Calculated properties

cotunnite hafnium dioxide (001) surface [Pnma], 13.0 Å thin film | GGA-PBE | calculated band gap 3.5 eV; vs expt.: bulk HfO2 (amorphous): band gap 5.7 eV (electron energy loss spectroscopy)
Zn₆As₂PBr₃ [P1] | LDA | calculated band gap 0.3 eV
GaAl₃O₆ (112̄0) surface [R3̄], 4.9 Å thin film | HSE | calculated band gap 5.2 eV; vs expt.: GaAl3O6 (alloy, R-3c): band gap 7.88 eV (film, XPS energy-loss onset)
Ta₂AsP (010) surface [Imm2], 6.8 Å thin film | revPBE | calculated band gap 0.0 eV
GeSi2N4 [Pm] | HSE06@PBE | calculated band gap 5.2 eV
ZrHfO4 [Pc] | r²SCAN | calculated band gap 4.3 eV
TaNb3O10 [Pm] | HSE | calculated band gap 3.5 eV
In₃AlSb₄ [Cm] | GGA-PBE | calculated band gap 0.0 eV